PBEsol gives Si1 Sr1 Zn1 in P-6m2, hexagonal a volume of 23.2 Å³/atom.
PET-OMAD-S+D3(BJ) (machine-learned potential) predicts that CH3F2NOS in P-1, triclinic (pressure: 2 GPa) has a lowest optical phonon at the zone centre (negative if imaginary) of 73.37 cm⁻¹.
PBEsol gives ScFeAl2 in Cmcm (spins ferromagnetic) a calculated band gap of 0.00 eV.
PET-OMat-S (machine-learned potential) gives rock-salt yttrium monosulfide in Fm-3m, cubic a volume of 21.1 Å³/atom. Experiment gives it a volume of 20.65 Å³/atom (diffraction).
MS1 gives As1 Sb1 Zn1 in P2_13, cubic (pressure: 1 GPa) a calculated band gap of 0.00 eV.
HSE06 gives Bi1 F1 Sr1 Zn1 in P4/nmm, tetragonal (+0.5% (001) biaxial strain) a calculated band gap of 0.44 eV.
LDA gives Ag4TeF2 in I4/mmm a volume of 21.8 Å³/atom.
PET-OMat-S (machine-learned potential) gives ordered Cd0.75Hg0.25S0.5Se0.5 in R3m, rhombohedral (+1.6% (11-20) biaxial strain) a volume of 28.7 Å³/atom.
PET-MAD-S 1.6 (machine-learned potential) gives ZnInAsS in R3m a shear modulus (Hill average) of 26.67 GPa, a Young's modulus (Hill average) of 69.61 GPa, an elastic constant C11 of 97.15 GPa, an elastic constant C12 of 42.01 GPa, an elastic constant C13 of 36.04 GPa and an elastic constant C33 of 113.8 GPa.
PBEsol gives Fe4 Ni1 Pd3 in I4/mmm, tetragonal (-1.6% (001) biaxial strain) a calculated band gap of 0.00 eV.
HISS predicts that Cu1 O8 S2 Zn1 in C2/m, monoclinic (+2.25% (001) biaxial strain) has a net magnetic moment of 0.08 μB/atom.
CHGNet 0.3.0 (machine-learned potential) predicts that Cl3 F1 Fe1 Tl2 in Immm, orthorhombic (remark: not the ground state) has a volume of 26.2 Å³/atom.
PET-OMat-S (machine-learned potential) predicts that B3 Ga4 N6 P1 in R3m, rhombohedral has a lowest optical phonon at the zone centre (negative if imaginary) of -54.37 cm⁻¹.
PBEsol predicts that VW7 in P4/mmm has an elastic constant C33 of 533.5 GPa, an elastic constant C44 of 138.5 GPa, a Poisson's ratio (Hill average) of 0.295, a longitudinal speed of sound in a polycrystal of 5.288 km/s, a transverse speed of sound in a polycrystal of 2.853 km/s and an elastic Debye temperature of 381.6 K.
SOGGA11 gives iron tetrachloride (FeCl4) in I-42m, tetragonal a density of states within about 0.2 eV of the Fermi level of 1.169 states/eV per atom, a spin polarisation near the Fermi level of 100 % and a largest spin moment on one atom of 3.074 μB.
HSE06 gives Pb5 S5 Se1 Sn1 in Pm, monoclinic ([100] axis strained uniaxially by -2%) a calculated smallest direct gap of 0.512 eV.